Q: What does PBE give for orthorhombic BaNiPbSn₃ (Cmcm)?
A: The net spin moment is 0.00 μB per atom.

Q: What does r²SCAN give for tetragonal NaMnBi (P4/nmm)?
A: The net spin moment is 0.00 μB per atom.

Q: What does an independent-particle absorption spectrum (r2SCAN+rVV10, shifted to HSE06's gap) give for tetragonal Na₃BN₂ (P4₂/mnm) (remark: by direct transitions alone, 0.68 eV above the indirect gap)?
A: The absorption onset (α = 1 μm⁻¹) is 3.36 eV.

Q: What does r²SCAN give for 2H-TaSe₂?
A: The D_calc is 8.01 g/cm3.
As measured, it has a density of 8.66 g/cm³ (2H).

Q: What does r²SCAN give for tetragonal TlPaO₄ (P4/nbm)?
A: The D_calc is 10.39 g/cm3 and the crystal binding energy relative to isolated atoms is 5.85 eV/atom.

Q: What does a learned potential, quasi-harmonic to first order, on a structure that the potential relaxed and DFT didn't give for Pd3Cd4Ga (I4/mcm)?
A: The MLIP-predicted CLTE at T = 300 K, averaged over the three axes is 15.6 ×10⁻⁶ K⁻¹, the MLIP-predicted mode-averaged Gruneisen parameter at T = 300 K is 2.16, the thermal pressure coefficient at 300 K from a machine-learning potential is 4.97 MPa/K, the MLIP-predicted coefficient of thermal expansion αa at 300 K is 12.1 ×10⁻⁶ K⁻¹, the b-axis CTE at 300 K (ML potential) is 12.1 ×10⁻⁶ K⁻¹ and the thermal expansion coefficient along the c axis at 300 K from a machine-learned potential is 22.6 ×10⁻⁶ K⁻¹.

Q: What does rev-vdW-DF2 give for rhombohedral SnSb₂Br₂ (R3̄m)?
A: The D_calc is 5.04 g/cm3 and the E_compound − E_competing phases is 66 meV/atom.

Task: estimate the r²SCAN result for tetragonal NbW (P4/nmm).
Answer: E_form -0.04 eV/atom

Task: estimate the HSE06 result for wolframite-type InVO4 (P2/c).
Answer: calculated minimum direct band gap 3.05 eV

Task: estimate the r²SCAN result for trigonal Na₂TiMo₂O₉ (P3c1).
Answer: E_form -2.38 eV/atom

Task: estimate the linear response in r2SCAN result for tetragonal Hf₂Cu (I4/mcm).
Answer: λe-ph 1.26

Task: estimate the PBEsol result for tetragonal ThSbTe (P4/nmm).
Answer: phonon-limited resistivity along the most conductive direction at 300 K 14.76 micro-ohm cm, ratio of the resistivity along the least conductive direction to that along the most conductive 13.49, resistivity due to phonon scattering at 77 K, calculated with Ziman's formula 4.23 micro-ohm cm, temperature coefficient of resistivity (TCR) due to electron-phonon scattering at 300 K 0.35 % per K, Drude relaxation time at 300 K 12.9 fs and unscreened plasma energy ħω_p calculated with the PBEsol functional 4.22 eV

Task: estimate the the learned potential PET-OMATPES, at its own relaxed structure and not DFT's result for Ni3Pd3Ge2Sb (P-62m).
Answer: mean atomic volume of the MLFF-optimized structure 14.29 Å3/atom, formation energy from a machine learning potential at its own optimized geometries -0.312 eV/atom and MLIP energy above competing phases (MLIP-relaxed structures) 89 meV/atom

Q: What does PBEsol, with HSE06's band energies give for rhombohedral RbBiS₂ (R3̄m)?
A: The momentum scattering time of holes is 4 fs, the hole mobility μh along the most favorable axis, calculated with full matrix elements is 6 cm²/Vs, the hole DOS effective mass from the HSE06 band structure is 9.39 m_e, the c-axis hole mobility (tetragonal, trigonal or hexagonal crystal) is 2 cm²/Vs, the magnitude of the Seebeck coefficient at a hole concentration of 10¹⁸ cm⁻³ in that model is 730 μV/K and the weighted hole mobility μw,h is 140 cm²/Vs.

Task: estimate the r²SCAN result for rhombohedral Sr₃TeO₆ (R3̄).
Answer: mean atomic volume 15.0 Å3/atom
In experiments on Sr3TeO6 (P-1), the volume is 14.36 Å³/atom (296 K, diffraction).

Q: What does r²SCAN give for orthorhombic NaTaO3 (Pnma)?
A: The mean atomic volume is 11.7 Å3/atom.
Measurements on NaTaO3 (Pnma) find a volume of 12.54 Å³/atom (diffraction).

Q: What does r2SCAN, of the electrons alone, at long wavelengths give for Na2PdS2 (Cmc21)?
A: The optical birefringence is 0.907 and the optical index n is 2.477.

Q: What does r²SCAN give for ZrTiN2 (I41/amd)?
A: The net spin moment is 0.00 μB per atom.

Q: What does PBEsol give for tetragonal SrRu₂Ge₂ (I4/mmm)?
A: The phonon-limited resistivity along the most conductive direction at 300 K is 26.31 micro-ohm cm, the ratio of the resistivity along the least conductive direction to that along the most conductive is 1.22, the resistivity due to phonon scattering at 77 K, calculated with Ziman's formula is 4.58 micro-ohm cm, the temperature coefficient of resistivity (TCR) due to electron-phonon scattering at 300 K is 0.36 % per K, the Drude relaxation time at 300 K is 21.2 fs and the unscreened plasma energy ħω_p calculated with the PBEsol functional is 2.87 eV.

Q: What does r²SCAN give for SrRh4Ga6 (P-6m2)?
A: The integrated solar absorptance A_sol of an optically flat surface is 32 %, the plasmonic quality factor −ε1/ε2 at 633 nm is 0.47, the 633 nm reflectivity is 64 %, the light transmittance τv of a layer of thickness 10 nm under daylight illumination is 26 %, the absolute reflectance anisotropy between polarizations at 633 nm is 10 points and the imaginary part of the interband dielectric function averaged over 800–2500 nm is 54.9.

Task: estimate the a thermal average over PBEsol's bands (fitted to HSE06's) result for tetragonal KAgO (I4/mmm) (carriers: holes).
Answer: HSE06 hole conductivity mass m*_cond 3.846 m_e

Q: What does r²SCAN give for ottemannite (Sn2S3) (Pnma)?
A: The D_calc is 4.46 g/cm3, the E_compound − E_competing phases is -2 meV/atom and the crystal binding energy relative to isolated atoms is 3.54 eV/atom.
Measurements on it find a density of 4.87 g/cm³ (ottemannite, synthetic).

Task: estimate the r²SCAN result for hexagonal HfZr (P6̄m2).
Answer: mean atomic volume 22.5 Å3/atom

Q: What does r2SCAN+D4 give for MoP2Se2 (P63/mmc)?
A: The minimum splitting between the top two valence bands near the VBM is 0.02 eV, the lowest hole effective mass in any crystal direction is 0.77 m_e, the largest principal effective mass of holes is 1.02 m_e, the splitting between the top two valence bands at the VBM is 0.34 eV and the electron effective mass averaged in the layer plane is 0.29 m_e.

Task: estimate the PET-MAD, harmonic, on a structure that the potential relaxed and DFT didn't result for rhombohedral PbBi₂Po₂Te₂ (R3̄m).
Answer: lowest Γ-point optical phonon frequency from a machine-learned potential (negative if imaginary) 26 cm⁻¹, highest zone-centre mode wavenumber from an ML force field neglecting LO/TO splitting 127 cm⁻¹, minimum phonon frequency over cell-doubling q-points with a machine-learned interatomic potential (negative values denote imaginary frequencies) 12 cm⁻¹, largest imaginary phonon frequency from a machine-learning potential (given as negative, 0 if none) 0 cm⁻¹, highest phonon wavenumber calculated with a machine-learning force field 127 cm⁻¹ and first moment of the normalised phonon DOS from a machine-learned potential 70 cm⁻¹

Task: estimate the rev-vdW-DF2 result for orthorhombic IBr (Cmcm).
Answer: mean atomic volume 36.4 Å3/atom

Q: What does r²SCAN give for monoclinic Li₂Ba₂MoO₆ (C2/m)?
A: The D_calc is 5.51 g/cm3 and the crystal binding energy relative to isolated atoms is 5.30 eV/atom.

Q: What does r²SCAN give for orthorhombic Pd₅Cu₄In (Cmmm)?
A: The D_calc is 10.71 g/cm3, the crystal binding energy relative to isolated atoms is 4.10 eV/atom and the N(EF) is 0.306 per eV per atom.

Task: estimate the r2SCAN+rVV10 result for cubic CsNa₂Sb (Fm3̄m).
Answer: D_calc 3.90 g/cm3, E_compound − E_competing phases 35 meV/atom and crystal binding energy relative to isolated atoms 1.99 eV/atom

Task: estimate the r2SCAN+rVV10 result for orthorhombic Au₂BrCl (Pmma).
Answer: D_calc 8.06 g/cm3, E_compound − E_competing phases 20 meV/atom and crystal binding energy relative to isolated atoms 2.80 eV/atom

Task: estimate the r2SCAN+rVV10 result for triclinic NiSe₆I₂ (P1̄).
Answer: mean atomic volume 27.7 Å3/atom

Task: estimate the r2SCAN+rVV10, averaged at 300 K result for monoclinic Au₃TeI (P2₁/m).
Answer: avg. mh* 0.24 m_e